Computed values

When SbFeO<sub>3</sub> (#160) (-0.75% uniaxial strain along [0001]) is calculated with r²SCAN+rVV10, the hole eff. mass (directional harmonic avg.) is 1.429 m₀ and the highest spin moment of any atom is 3.972 μ_B.
We ran GGA-PBEsol on GaInO<sub>3</sub> (#8) (-0.75% uniaxial strain along [010]) and found that its hole eff. mass (directional harmonic avg.) is 2.872 m₀, its strain energy E<sub>s</sub> is 0.437 meV per atom and its axial stress under uniaxial loading (tensile positive) is -1.373 GPa.
When NbLi<sub>2</sub>SbO<sub>6</sub> (#146) (on the lattice of Li2NbBiO6) is calculated with GGA-PBE, the hole eff. mass (directional harmonic avg.) is 3.294 m₀.
We ran GGA-PBE on WZ indium phosphide and found that its hole eff. mass (directional harmonic avg.) is 0.127 m₀. As measured, InP (P63mc) has a hole mass of 0.81 m_e (nanostructure, along c, magneto-photoluminescence up to 29 T).
We ran r²SCAN+D4 on NaCl-type calcium selenide (at 0.5 GPa) and found that its hole eff. mass (directional harmonic avg.) is 0.425 m₀.
We ran PBE+D3(BJ) on Al<sub>5</sub>PAs<sub>2</sub>Sb<sub>2</sub> (#8) (+2.4% uniaxial strain along [001], other dimensions held) (remark: doubtful) and found that its hole eff. mass (directional harmonic avg.) is 0.338 m₀.
We ran GGA-PBE on GeSiN<sub>2</sub>O (#4) (remark: doubtful) and found that its hole eff. mass (directional harmonic avg.) is 7.468 m₀.
We ran MS2 on LuCsC<sub>2</sub>O<sub>6</sub> (#15) (at 20 GPa) (remark: doubtful) and found that its hole eff. mass (directional harmonic avg.) is 3.698 m₀.